First-principles data

Formula  Space group  Case  Method  Remark  Result  experiment
Al4P2AsSb  I-4  -  PBEsol  -  density 3.305 g/cm³; mean distance to the nearest neighbour 2.421 Å; lattice constant a 5.699 Å; lattice constant c 11.34 Å; mean distance from Al to its 4 nearest neighbours 2.468 Å  -
TaVCN  Pmm2, No. 25  2 + 2 superlattice  PET-OMat-S (machine-learned potential)  -  shear modulus (Hill average) 186.5 GPa; Young's modulus (Hill average) 465.9 GPa; Poisson's ratio (Hill average) 0.249; longitudinal speed of sound in a polycrystal 7.269 km/s; transverse speed of sound in a polycrystal 4.204 km/s; elastic Debye temperature 641.8 K  -
TiPdPtNiSi4  Pm  1 + 1 superlattice  WC  doubtful: it includes the strain energy of another functional's geometry  formation energy -0.54 eV/atom  -
InS  -  sheet, two layers, turned 180°, S over S  HSE06@PBE  -  calculated smallest direct gap 2.378 eV  -
WS2  -  sheet, two layers, parallel, S over W  LDA  doubtful  ionization energy 5.53 eV  -
hexagonal lanthanum chloride  -  -  HSE06@PBE  -  calculated band gap 6.60 eV  band gap 7.0 eV
ordered In₀.₅Ga₀.₅Se₀.₅Te₀.₅  -  2D sheet, two layers, parallel, Se over a hollow  PBE0@PBE  -  calculated band gap 1.45 eV  -
Mg₃SbAs  P2/m, No. 10  1 + 1 superlattice  PBEsol  -  mean electron effective mass 0.23 m_e  -
Pd  Fm-3m  -  PBE  -  Drude plasma energy (mean over directions) 7.031 eV; resistivity times mean free path, ρλ (mean over directions) 4.346 10⁻¹⁶ Ω m²  plasma energy 6.5 eV (crystalline, Drude range up to 0.16 eV, damping 0.16 eV, optical)
ordered Zr₀.₅Ti₀.₅N  P4/mmm, No. 123  1 + 1 superlattice  LAK  -  volume 11.2 Å³/atom  -
NiBr₂ (nickel bromide)  -  2D sheet, two layers, parallel, Br over a deeper Br  LDA  -  largest spin moment on one atom 1.338 μB  -
Sr₂TiSnO₆  P4/mmm, No. 123  -  PBEsol  -  formation energy -2.75 eV/atom  -
Mn3Fe3Ge2  P-6m2  -  LDA  -  net magnetic moment 1.18 μB/atom  -
SnSb (tin antimonide)  P6/mmm, No. 191  2 + 2 superlattice  PW91  -  density of states within about 0.4 eV of the Fermi level 0.557 states/eV per atom  -
NiSO  -  2D sheet  LDA  doubtful  electron affinity 5.47 eV  -
TiNbMo₂  C2/m, No. 12  -  LDA+SOC  -  density of states within about 0.4 eV of the Fermi level 1.042 states/eV per atom  -